DFT results

B2 CoAl in Pm-3m (+2.25% uniaxial strain along [110], other dimensions held) was studied in PBEsol (remark: without LO-TO splitting), where its highest zone-center phonon frequency equals 343 cm⁻¹. Within SCAN, NiAs-type SnCu in P63/mmc is found to have a volume of 18.3 Å³ per atom. Measurements on it find a volume of 19.33 Å³/atom (diffraction). C15 CaNi2 was studied in PBEsol, where its volume equals 14.7 Å³ per atom. A15 Zr3Sn in Pm-3n was studied in PBEsol, where its volume equals 21.6 Å³ per atom. Measurements on Zr3Sn (Pm-3n) find a volume of 22.31 Å³/atom (diffraction). Li4I3Br in Pm-3m was studied in PBEsol, where its mean electron effective mass equals 0.34 electron masses. RbYS2 in R-3m, No. 166 was studied in SevenNet-l3i5 (machine-learned potential), where its volume equals 27.8 Å³ per atom. Experiment gives it a volume of 26.95 Å³/atom (302 K, diffraction). Within PBEsol, alpha-LiFeO2-type lithium indium oxide is found to have a bulk modulus of 103 GPa. Within r²SCAN, NaNCO in R3m, No. 160 (+1.2% biaxial strain in the (0001) plane) is found to have a lattice constant a of 3.604 Å, a lattice constant c of 14.99 Å, a density of 1.921 g/cm³, a mean distance to the nearest neighbour of 1.506 Å, a shortest distance from N to its first shell of neighbours of 1.187 Å and a longest distance from N to its first shell of neighbours of 1.187 Å. In experiments on unstrained NaNCO (F5_1 type, R3m), the density is 1.937 g/cm³. In experiments on unstrained NaNCO (R3m), a = 3.576, c = 15.1 Å. HfTi3C4 in Pm-3m, No. 221 was studied in r²SCAN (remark: doubtful: it includes the strain energy of another functional's geometry), where its formation energy equals -1.02 eV per atom. tetragonal lead titanate (at 5 GPa) was studied in GLLB-SC (remark: doubtful), where its mean electron effective mass equals 0.91 electron masses. osmium disulfide (OsS2) in Pnnm, No. 58 was studied in PBEsol, where its density equals 9.250 g/cm³, its mean distance to the nearest neighbour equals 2.317 Å, its lattice constant a equals 4.506 Å, its lattice constant b equals 5.617 Å, its lattice constant c equals 3.608 Å and its mean distance from the Os site to its 6 nearest neighbours equals 2.332 Å. Measurements on OsS2 (cubic, Pa-3) find a density of 9.47 g/cm³. HfSnTe4 in I-4 was studied in PET-OMAD-S (machine-learned potential), where its elastic constant C44 equals 11.03 GPa, its Poisson's ratio (Hill average) equals 0.228, its longitudinal speed of sound in a polycrystal equals 2.056 km/s, its transverse speed of sound in a polycrystal equals 1.221 km/s and its elastic Debye temperature equals 122.2 K. Within PBEsol, rock-salt lithium chloride in Fm-3m, No. 225 is found to have a bulk modulus of 35 GPa. Experimentally, it has a bulk modulus of 32.4 GPa. Within PBEsol, calcite lutetium borate in R-3c, No. 167 (remark: without LO-TO splitting) is found to have a highest zone-center phonon frequency of 1230 cm⁻¹. Sn2GeSi in P-4m2, No. 115 was studied in PBEsol, where its formation energy equals 0.09 eV per atom. AlGaF6 in R-3, No. 148 was studied in PBE, where its static dielectric constant equals 5.8. Within LDA (VWN), TaAl5 in P6322, No. 182 is found to have a density of states within about 0.4 eV of the Fermi level of 0.534 states/eV per atom. Within PBEsol, fluorite-type cobalt disilicide (remark: without LO-TO splitting) is found to have a highest zone-center phonon frequency of 343 cm⁻¹. Within GFN1-xTB (tight binding), wurtzite gallium nitride in P63mc, No. 186 (-2.25% biaxial strain in the (0001) plane) is found to have a volume of 12.5 Å³ per atom. As measured, unstrained GaN (P63mc) has a volume of 11.52 Å³/atom (diffraction). Within PBEsol, perovskite potassium magnesium fluoride in Pm-3m, No. 221 is found to have a density of 3.144 g/cm³, a mean distance to the nearest neighbour of 2.161 Å, a lattice constant a of 3.992 Å and a mean distance from the K site to its 12 nearest neighbours of 2.822 Å. In experiments on KMgF3 (Pm-3m), the density is 3.15 g/cm³ (perovskite, single crystal, 293 K, bulk density) and a = 4 Å (perovskite). ZnCS3 in R-3c, No. 167 was studied in rSCAN, where its calculated smallest direct gap equals 1.345 eV. Within PET-MAD-S 1.6 (machine-learned potential), Li2O in Fm-3m is found to have a mean lattice thermal conductivity at 300 K of 27.05 W/(m K) and a mean lattice thermal conductivity at 300 K with a single isotope of each element of 28.45 W/(m K). Within AM05, wurtzite indium phosphide in P63mc, No. 186 is found to have a volume of 25.3 Å³ per atom. Measurements on InP (F-43m) find a volume of 25.27 Å³/atom (diffraction). Within PBEsol, zinc-blende GaSb in F-43m (-2.4% biaxial strain in the (001) plane) is found to have a volume of 27.7 Å³ per atom. NiCuSn in P3m1, No. 156 was studied in PBEsol, where its bulk modulus equals 111 GPa. Sc2InN3 in I4/mmm was studied in PBEsol, where its bulk modulus equals 200 GPa. Within PBE+D4, NaTl-type LiZn in Fd-3m is found to have a density of states within about 0.4 eV of the Fermi level of 0.307 states/eV per atom. Within PBEsol, sodium azide (NaN3) in R-3m, No. 166 (+3% uniaxial strain along [0001]) is found to have a mean electron effective mass of 1.47 electron masses. TiAgIr2 in P4/mmm (on the lattice of TiAgAl2) was studied in PET-OMAD-S (machine-learned potential), where its lowest optical phonon at the zone centre (negative if imaginary) equals 44.50 cm⁻¹. fluorite-type platinum dialuminide (at 3 GPa) was studied in r²SCAN, where its lowest optical phonon at the zone centre (negative if imaginary) equals 248.6 cm⁻¹, its electron-phonon coupling constant λ equals 0.426 and its electrons' mean free path at 300 K equals 13.51 nm. argutite (germanium dioxide) was studied in PBEsol, where its lattice constant a equals 4.426 Å, its lattice constant c equals 2.887 Å, its density equals 6.144 g/cm³, its mean distance to the nearest neighbour equals 1.885 Å and its shortest distance from Ge to another atom equals 1.885 Å. Experimentally, it has a = 4.39, c = 2.86 Å (rutile) and a density of 6.239 g/cm³ (α, tetragonal, 293 K). Within MACE-MPA-0 (machine-learned potential), CuRhAl2 in P4/mmm is found to have a formation energy of -0.67 eV per atom.